Simulation summary

AgHgSc2Au4Si4 (space group Imm2); HSE03; computed band gap: 0.00 eV
Sr₂CdPbS₄ (space group No. 10); mBEEF; computed band gap: 2.04 eV
CsCl-type ruthenium monosilicide (space group No. 221); PBEsol; computed band gap: 0.00 eV; vs experiment: RuSi (P213): band gap = 0.26 eV (electrical transport)
Ca₃SSe₂ (space group No. 164), 0.5 GPa; DD-RSH-CAM; computed band gap: 3.59 eV
CsI₂ (space group No. 12), +2% (100) biaxial strain, out-of-plane dimension fixed; r2SCAN+D3(BJ); computed band gap: 1.91 eV
HfPtNiZn (space group No. 216), (111) in-plane biaxial strain of +1%; PBEsol; computed band gap: 0.00 eV
cubic distrontium silicide (space group No. 225); rSCAN; computed band gap: 0.48 eV
PN (space group P1); r2SCANh; computed band gap: 2.64 eV
SnSi₂Ge₃ (space group No. 156), (0001) in-plane biaxial strain of -1%; AM05; computed band gap: 0.00 eV
Ti₃ZnC (space group No. 194); LDA; computed band gap: 0.00 eV
Sc₃In₂GaN₆ (space group No. 156), sheared by +3.38% between the [11̄00] and [0001] axes; evGW@r2SCAN; computed band gap: 2.33 eV
MgCdZn (space group No. 74); HSE06; computed band gap: 0.00 eV
potassium tetrafluoroaurate (space group No. 140); LDA; computed band gap: 2.07 eV
BaSr₄Ca (space group No. 123); HSEsol; computed band gap: 0.00 eV
RbPbTlBr₆ (space group No. 149); PBEsol+D3 (remark: doubtful: it relaxed to a cell whose proportions differ from the given one's by over 8%); computed band gap: 0.84 eV
W₃MoS₃Se₅ (space group No. 156); HSE06+D3(BJ); computed band gap: 0.88 eV
AuMnO₂ (space group No. 12); PBEsol+SOC (remark: not the ground state); computed band gap: 0.00 eV
Cu3Au-type MnPt₃, (111) in-plane biaxial strain of +2%; SCAN; computed band gap: 0.00 eV
tin disulfide (space group No. 227); LDA; computed band gap: 0.92 eV; vs experiment: SnS2 (P-3m1): band gap = 2.1 eV (n-type)
CaZnP (space group No. 12), uniaxial strain ε = +1% along [010]; GW (G₀W₀@r2SCAN); computed band gap: 1.26 eV
beta-cristobalite AlPO4 (space group F-43m); WC; computed band gap: 5.83 eV; vs experiment: AlPO4 (phase not stated): optical gap = 8.1 eV
1T-niobium ditelluride, uniaxial strain ε = -1.5% along [11̄00]; BEEF-vdW; computed band gap: 0.00 eV; vs experiment: unstrained NbTe2 (phase not stated): band gap = 0 eV (metallic, no gap)
Pd₅Hg (space group No. 12); r2SCAN+D3(BJ)-ATM+SOC; computed band gap: 0.00 eV
CdSiN₂ (space group No. 122), (001) in-plane biaxial strain of -2.25%; HSE06; computed band gap: 3.09 eV
GeCu₂O₄ (space group No. 70), +2% (110) biaxial strain, out-of-plane dimension fixed; PBEsol (remark: doubtful: it relaxed to a cell whose proportions differ from the given one's by over 8%); computed band gap: 0.00 eV
BeCdSi₂As₄ (space group No. 82); r2SCAN; computed band gap: 1.43 eV
TaNb2 (space group Cmmm); HISS+SOC; computed band gap: 0.00 eV
Au2Pt (space group Immm); HISS; computed band gap: 0.00 eV
BiGaO₃ (space group No. 148); DD-r2SCANH; computed band gap: 4.97 eV
InSn (space group No. 123), uniaxial strain ε = +1% along [100]; r2SCAN; computed band gap: 0.00 eV; vs experiment: unstrained InSn (phase not stated): band gap = 0 eV (a metal, no gap)
YPd (space group Cmcm); HSE03; computed band gap: 0.00 eV
Sr4MgTe5 (space group R-3m), on the lattice of Ca4MgTe5; GAM; computed band gap: 1.53 eV